hexagonal GeO2 (germanium dioxide) [P6322, #182] / r²SCANh / calculated bandgap: 4.46 eV [experiment: GeO2 (rutile, P42/mnm): band gap = 4.68 eV (10 K, optical absorption)]
trigonal Al3As2Sb [P3m1, #156], (11-20) surface, 4.1 Å film / PBEsol / calculated bandgap: 1.69 eV
orthorhombic TlVO3 (thallium metavanadate) [Pbcm, #57], (010) surface, 5.5 Å film / r²SCANh / calculated bandgap: 4.25 eV
rock-salt calcium selenide, (110) surface, 10.4 Å film / PBE0@PBE / calculated bandgap: 3.52 eV [experiment: bulk CaSe (Fm-3m): band gap = 3.85 eV]